Compound & Space group & Case & Theory & Remark & Volume [Å³ per atom] & lab value \\
\hline
ordered TiS₀.₄Se₁.₆ & C2/m, #12 & - & rev-vdW-DF2 & - & 21 & - \\
Ba₆MgPbO₂ & Fm-3m, #225 & - & DFT-r2SCAN & - & 34 & - \\
ordered Hf₀.₇₅Zr₀.₂₅O₂ & Pmmm, #47 & - & DFT-r2SCAN & - & 11 & - \\
MnPd & P4/mmm & - & DFT-r2SCAN & not the ground state & 15 & volume 14.84 Å³/atom (diffraction) \\
C₄H₉NO₄Se & Pc, #7 & +0.8% equibiaxial strain in (001) & r²SCAN+D3(BJ) & - & 10 & - \\
Ta6Mo & I4/mmm & -1.5% biaxial strain in the (110) plane & PET-OMat-S (machine-learned potential) & - & 18 & - \\
SOCl₂ & P2₁/c, #14 & at p = 4 GPa & r²SCAN+D3(BJ) & - & 19 & - \\
Ni₂Co₄Al₃ & P-3m1, #164 & - & DFT-r2SCAN & - & 12 & - \\
ScTa₅ & C2/m, #12 & - & HISS & - & 19 & - \\
weberite-type La₃NbO₇ & Pnma, #62 & -1.2% equibiaxial strain in (100) & PET-OMat-S (machine-learned potential) & - & 15 & unstrained La3NbO7 (Pnma): volume 14.94 Å³/atom (diffraction) \\
NaCuIn₂Se₄ & C2, #5 & - & DFT-r2SCAN & - & 27 & - \\
PtZn & Pmmn, #59 & - & vdW-DF-cx & - & 14 & PtZn (P4/mmm): volume 14.40 Å³/atom (diffraction) \\
NaCuCdS₂ & P3m1, #156 & at p = 6 GPa & DFT-r2SCAN & - & 18 & - \\
Pb₃SnSe₃Te & Amm2, #38 & -1% equibiaxial strain in (001) & DFT (LDA) & - & 28 & - \\
CrRh3 & Pm-3m & spins parallel & DFT-PBEsol & - & 13 & - \\
HfTi₃CN₂ & P1, #1 & - & MACE-MPA-0 (machine-learned potential) & - & 12 & - \\
Nb2Cu & P63/mmc & at 5 GPa & DFT-r2SCAN & - & 16 & - \\
PuSe & Pm-3m & - & BLYP & - & 25 & PuSe (Fm-3m): volume 24.05 Å³/atom (diffraction) \\
Fe₃Al₂Si₄ & Cmcm, #63 & - & HISS & - & 12 & volume 12.81 Å³/atom (293 K, diffraction) \\
X2-Y₂SiO₅ & C2/c, #15 & -2% equibiaxial strain in (001) & DFT-PBEsol & - & 13 & unstrained Y2SiO5 (C2/c): volume 13.83 Å³/atom (diffraction) \\
Ni₄AgAl₅ & P4/mmm, #123 & - & DFT-r2SCAN & - & 13 & - \\
Ti₂Ag₅ & I4/mmm, #139 & - & DFT-r2SCAN & - & 17 & - \\
W₃Ir₂Ni & P4/mmm, #123 & - & DFT-HSE06 & - & 14 & - \\
Pb₂CSn & Ama2, #40 & - & PET-OMAD-S (machine-learned potential) & - & 26 & - \\
Pb₄MgS₃Se₂ & I4mm, #107 & - & DFT-PBEsol & - & 25 & - \\
Au₂CuSn & R3m, #160 & - & DFT-r2SCAN & - & 19 & - \\
Ge₂S₃H₂ & R-3, #148 & at p = 3 GPa & HSE06+D3 & - & 18 & - \\
Rb₂CaSe₂O₈ & R-3m, #166 & -0.75% equibiaxial strain in (0001) & DFT-PBEsol & - & 15 & - \\
CaLa₂HfO₆ & R-3, #148 & - & DFT-r2SCAN & - & 15 & - \\
β-W & - & - & PET-OMat-S (machine-learned potential) & - & 16 & volume 16.42 Å³/atom (diffraction) \\
PtAg₃ & I4/mmm, #139 & - & SOGGA & - & 16 & - \\
WNi₂Si₂ & I4/mmm, #139 & - & DFT-PBEsol & - & 12 & - \\